DFT results

Within PET-OMat-S (machine-learned potential), NaInTe2 (R-3m) is found to have a lowest Γ-point phonon frequency excluding acoustic modes (imaginary reported as negative) of 52.61 cm^-1.
Within PET-MAD-S 1.6 (machine-learned potential), Mg3Pt2ZnGa3 (P-62m) is found to have a lowest Γ-point phonon frequency excluding acoustic modes (imaginary reported as negative) of 86.80 cm^-1.
Within DFT (LDA), PNS (I212121) is found to have a lowest Γ-point phonon frequency excluding acoustic modes (imaginary reported as negative) of 98.11 cm^-1, an average high-frequency dielectric constant of 5.388 and a long-wavelength refractive index n∞ averaged over polarisation directions of 2.321.
Zr4C3O (Cmmm) was studied in DFT-PBEsol, where its lowest Γ-point phonon frequency excluding acoustic modes (imaginary reported as negative) equals 169.4 cm^-1, its electron-phonon mass enhancement parameter λ equals 0.372 and its electron mean free path at 300 K equals 9.749 nm.
Zn7S6Se (R3m) was studied in DFT-r2SCAN, where its lowest Γ-point phonon frequency excluding acoustic modes (imaginary reported as negative) equals 35.61 cm^-1, its directionally averaged lattice thermal conductivity κL at 300 K equals 19.10 W/(m·K), its phonon thermal conductivity κph in the plane normal to c at 300 K equals 20.23 W/(m·K) and its mean κ_lat of the monoisotopic crystal at T = 300 K equals 20.15 W/(m·K).
Na2AcBiSe4 (P2/m) was studied in DFT-PBEsol, where its lowest Γ-point phonon frequency excluding acoustic modes (imaginary reported as negative) equals 42.06 cm^-1, its average high-frequency dielectric constant equals 7.685 and its long-wavelength refractive index n∞ averaged over polarisation directions equals 2.772.
CsRbAg2Se2 (P4mm) was studied in DFT-r2SCAN, where its lowest Γ-point phonon frequency excluding acoustic modes (imaginary reported as negative) equals 30.47 cm^-1.
RbCaSbI6 (P312) (+0.75% (0001) biaxial strain) was studied in DFT-r2SCAN, where its lowest Γ-point phonon frequency excluding acoustic modes (imaginary reported as negative) equals 16.18 cm^-1.
Within r2SCAN+D3(BJ), NbOClBr2 (C2) (-1.6% strain applied along the [100] axis) is found to have a lowest Γ-point phonon frequency excluding acoustic modes (imaginary reported as negative) of 40.32 cm^-1.
Within DFT-PBEsol, GaAlBN3 (Imm2) is found to have a lowest Γ-point phonon frequency excluding acoustic modes (imaginary reported as negative) of 202.6 cm^-1, an average high-frequency dielectric constant of 5.193, a directionally averaged lattice thermal conductivity κL at 300 K of 43.82 W/(m·K), a mean κ_lat of the monoisotopic crystal at T = 300 K of 45.32 W/(m·K) and a long-wavelength refractive index n∞ averaged over polarisation directions of 2.279.
Within DFT-r2SCAN, chalcostibite CuSbS2 (Pnma) (at 8 GPa) is found to have a lowest Γ-point phonon frequency excluding acoustic modes (imaginary reported as negative) of 25.34 cm^-1, a directionally averaged lattice thermal conductivity κL at 300 K of 4.523 W/(m·K) and a mean κ_lat of the monoisotopic crystal at T = 300 K of 4.545 W/(m·K). In the lab, CuSbS2 (Pnma) at ambient pressure shows a thermal conductivity of 1.5 W/(m K) (300 K).
CaAg4P2 (Cmmm) (external pressure of 10 GPa) was studied in DFT-HSE06, where its lowest Γ-point phonon frequency excluding acoustic modes (imaginary reported as negative) equals 84.05 cm^-1.